First-principles data

Calculations on Zr5Nb9C4 (P4mm) with DFT-r2SCAN yield a formation energy from the elements of -0.41 eV atom⁻¹.

With DFT-PBE, we obtain for LuPt2Sn (P6_3/mmc) a formation energy from the elements of -0.97 eV atom⁻¹.

With DFT-r2SCAN, we obtain for Ba4CuO5 (Immm) a computed E_gap of 1.05 eV.

With DFT-PBE, we obtain for B1 CeN a cell volume per atom of 16.1 Å^3/atom. In experiments on CeN (Fm-3m), the volume is 15.73 Å³/atom (diffraction).

Calculations on Hg7O6F2 (P-1) with r2SCAN+D4 yield a formation energy from the elements of -0.65 eV atom⁻¹.

With DFT-r2SCAN, we obtain for MnCoNi2 (P4/mmm) a volumetric mass density of 8.41 g cm⁻³, an E_compound − E_competing phases of 48 meV per atom, an E_coh per atom of 4.44 eV atom⁻¹ and a total density of states (TDOS) at E_F of 0.50 per eV per atom.

With DFT-r2SCAN, we obtain for CaC2 (Immm) a volumetric mass density of 3.38 g cm⁻³, an E_coh per atom of 5.65 eV atom⁻¹ and a total density of states (TDOS) at E_F of 0.24 per eV per atom. As measured, CaC2 (C11 tetragonal, I4/mmm) has a density of 2.22 g/cm³.

With DFT-r2SCAN, we obtain for ZrPtZn (P63/mmc) a computed E_gap of 0.00 eV.

With DFT-r2SCAN, we obtain for KB5C (P4mm) a formation energy from the elements of -0.20 eV atom⁻¹.

Calculations on K2ZnMnF6 (P4/mmm) with r2SCAN+U yield a volumetric mass density of 3.70 g cm⁻³ and an E_compound − E_competing phases of 3 meV per atom.

With DFT-r2SCAN, we obtain for KMnBr4 (I41/a) a largest atomic magnetic moment of 3.68 μB, a saturation magnetisation μ_0M_s of 0.00 T and a magnetic energy difference ΔE = E_other − E_FM (lowest-energy other order) of 0.0 meV per magnetic atom.

With r2SCAN+U, we obtain for Mn2VO4 (Imma) a volumetric mass density of 4.69 g cm⁻³ and an E_compound − E_competing phases of 11 meV per atom.

Calculations on MnCuAu (Pnma) with DFT-r2SCAN yield a volumetric mass density of 11.85 g cm⁻³, an E_compound − E_competing phases of 47 meV per atom, an E_coh per atom of 3.70 eV atom⁻¹ and a total density of states (TDOS) at E_F of 0.32 per eV per atom.

With DFT-PBE, we obtain for Na2Nb3Se6 (P-62m) a cell volume per atom of 22.6 Å^3/atom.

Calculations on BaV4O9 (P2/c) with r2SCAN+U yield a total magnetic moment per atom of 0.00 μB/atom.

Calculations on K4WO4Te (Cm) with r2SCAN+rVV10 yield a cell volume per atom of 30.0 Å^3/atom.

Calculations on TiOsPt2 (P4/mmm) with DFT-r2SCAN yield a G of 171 GPa and a Young's modulus (Y) of 427 GPa.

With DFT-r2SCAN, we obtain for CrV2O5 (C2/c) a formation energy from the elements of -2.59 eV atom⁻¹.

Calculations on SrFe2O4 (Cm) with DFT-r2SCAN yield a largest atomic magnetic moment of 3.47 μB, a saturation magnetisation μ_0M_s of 0.00 T and a magnetic energy difference ΔE = E_other − E_FM (lowest-energy other order) of -441 meV per magnetic atom.

Calculations on K2Ga3 (I4/mmm) with r2SCAN+rVV10 yield a volumetric mass density of 3.57 g cm⁻³, an E_compound − E_competing phases of -28 meV per atom and an E_coh per atom of 2.42 eV atom⁻¹.

Calculations on YZr2Si2 (I4/mmm) with DFT-r2SCAN yield a volumetric mass density of 5.16 g cm⁻³, an E_compound − E_competing phases of 183 meV per atom, an E_coh per atom of 5.67 eV atom⁻¹ and a total density of states (TDOS) at E_F of 0.93 per eV per atom.

With DFT-HSE06, we obtain for TiReF8 (Cmmm) a computed smallest direct band-gap energy E_g,dir of 2.07 eV and a volumetric mass density of 4.84 g cm⁻³.

With r2SCAN+rVV10, we obtain for La2Nd3Ta5O20 (Cmc2_1) a volumetric mass density of 8.04 g cm⁻³ and an E_compound − E_competing phases of 29 meV per atom.

Calculations on AcTh2O4N (R3m) with DFT-r2SCAN yield a computed E_gap of 3.22 eV.

With DFT-HSE06, we obtain for Lu4C3 (I-43d) a computed E_gap of 1.21 eV.

Calculations on Sr2EuSnS4 (Cmmm) with DFT-r2SCAN yield a cell volume per atom of 26.6 Å^3/atom.

Calculations on Mn4FeAu (P4/mmm) with DFT-r2SCAN yield a volumetric mass density of 9.03 g cm⁻³, an E_compound − E_competing phases of 66 meV per atom, an E_coh per atom of 3.61 eV atom⁻¹ and a total density of states (TDOS) at E_F of 0.63 per eV per atom.

With r2SCAN+rVV10, we obtain for Li3NiMn4O8 (R-3m) a computed smallest direct band-gap energy E_g,dir of 0.58 eV.

Calculations on K2Mn4GeSe3 (Amm2) with r2SCAN+rVV10 yield a total magnetic moment per atom of 0.00 μB/atom.

Calculations on CsMnPdCl5 (Imma) with DFT-PBE yield a formation energy from the elements of -1.10 eV atom⁻¹.

With DFT-PBE, we obtain for Hf4N5I (P-3m1) a cell volume per atom of 14.8 Å^3/atom.

With r2SCAN+D4, we obtain for CSCl6 (P-1) a computed E_gap of 1.66 eV.